First-principles data

[r2SCAN meta-GGA] Zr2Ga (space group I4/mcm): cohesive energy per atom = 5.27 eV/atom
[r2SCAN+rVV10] hexagonal Al₂Be₃O₁₈Si₆ (space group P6/mcc, no. 192): computed energy band gap = 5.98 eV; vs lab value: band gap = 8.9 eV (single crystal, 300 K, estimate from VUV reflection and luminescence excitation spectra)